DFT results

Crystal  Symmetry  System  Method  Remark  Result  experiment
In3Ga4As3Sb4  No. 160  -1.5% uniaxial deformation along [0001]  DFT (PBE)  -  E(ε) − E(0) 1.805 meV per atom; axial stress under uniaxial loading (tensile positive) -1.285 GPa  -
4H-SiC  P63mc  +4.5% biaxial strain in the (0001) plane  DFT (PBE)  -  average volume per atom 11.4 Å³/atom  unstrained SiC (24-layer polytype, R3m): volume = 10.37 Å³/atom (diffraction)
In2GaSe2S  Cm  +2.4% biaxial strain in the (100) plane  HSE06@PBE  -  theoretical energy gap 1.18 eV  -
In5AlP6  Pm  -  PET-MAD-S 1.6+D3(BJ) (machine-learned potential)  -  softest optical mode frequency at q = 0 (negative if unstable) 50.01 cm⁻¹  -
MnCoNi2  No. 47  -3.6% axial strain along [100] at fixed cross-section  DFT (PBEsol)  -  average nearest-neighbor distance ⟨d_NN⟩ 2.373 Å; d_min(Co–first shell) 2.373 Å; maximum first-shell Co–neighbour separation r_max 2.470 Å  -
HfPtS2Te2  -  freestanding sheet, uniaxially strained by -0.75% along a shortest lattice vector  DFT (PBE)  -  in-plane transverse strain 0.129 %  -
HfVRe  No. 74  -  DFT (PBEsol)  -  unit-cell edge length a 5.152 Å; unit-cell parameter b 5.183 Å; c-axis lattice parameter 7.284 Å; crystallographic density D_x 14.20 g/cc; average nearest-neighbor distance ⟨d_NN⟩ 2.725 Å  -
MgScYO4  No. 39  -  DFT (PBE)  doubtful  hole effective mass (harmonic mean over directions) 2.544 m0  -
In2PN  No. 115  -  PBE+D3(BJ)  -  formation enthalpy 0.06 eV per atom  -
ordered Mg0.75Hg0.25O  No. 65  -  DFT (PBE)  -  softest optical mode frequency at q = 0 (negative if unstable) 94.70 cm⁻¹  -
Ga2In2AsSb3  Pm  -3% biaxial strain in the (100) plane  DFT (LDA)  -  average volume per atom 28.0 Å³/atom  -
SnHfSi2O8  No. 47  -  MACE-MPA-0 (machine-learned potential)  -  average volume per atom 10.5 Å³/atom  -
rock-salt TiC  Fm-3m  at 4 GPa  AM05  -  N(E) within ~0.2 eV of E_F 0.149 states/eV per atom  -
rock-salt VC  -  -  GFN1-xTB (tight binding)  -  longitudinal acoustic velocity (polycrystalline average) 7.859 km s⁻¹; transverse sound velocity v_t of the polycrystalline aggregate 4.398 km s⁻¹; θ_D^el 707.1 K  -
Re2SSe2Te  No. 164  -  DFT (PBEsol)  -  N(E) within ~0.4 eV of E_F 0.716 states/eV per atom; spin polarisation of the electronic states near the Fermi level 7.21 %; largest local spin magnetic moment μ_spin 0.285 μ_B  -
perovskite-type RbNbO3  No. 38  under biaxial strain of -4.5% in the (001) plane, other dimensions fixed  GW (G₀W₀@PBE)  -  theoretical minimum vertical band gap 3.977 eV  -
In2Ga2N3Sb  P1  -  SCAN  doubtful: it includes the strain energy of another functional's geometry  formation enthalpy 0.02 eV per atom  -
Ce2SnPbO6  No. 146  under biaxial strain of +3% in the (0001) plane, other dimensions fixed  DFT (PBE)  -  theoretical minimum vertical band gap 1.645 eV  -
Ti2Nb3N5  No. 166  -  DFT (r2SCAN)  -  N(E) within ~0.2 eV of E_F 0.440 states/eV per atom  -
dhcp Al  P63/mmc  -  MEAM (force field)  without LO-TO splitting  top zone-centre optical mode 307 cm⁻¹  -
rock-salt PbSe  Fm-3m  -  DFT (PBE)  -  unit-cell edge length a 6.218 Å; crystallographic density D_x 7.906 g/cc; average nearest-neighbor distance ⟨d_NN⟩ 3.109 Å; d_min(Se–first shell) 3.109 Å; maximum first-shell Se–neighbour separation r_max 3.109 Å  a = 6.12 Å (rock-salt, 300 K), density = 8.15 g/cm³ (300 K)
Sr2TiN2I2  No. 139  under 10 GPa  LDA (VWN)  doubtful: the gap is so narrow that the bands may be inverted  effective mass of electrons 0.52 m0  -
Sb2TiGaO6  I4/m  at 12 GPa  DFT (LDA)  -  unit-cell edge length a 5.223 Å; c-axis lattice parameter 7.748 Å; crystallographic density D_x 7.184 g/cc; average nearest-neighbor distance ⟨d_NN⟩ 2.007 Å; avg. NN distance at the Ga site (6 neighbors) 1.924 Å  -
BaAg2SnTe4  No. 35  under 4 GPa  PET-OMat-S (machine-learned potential)  -  average volume per atom 30.1 Å³/atom  -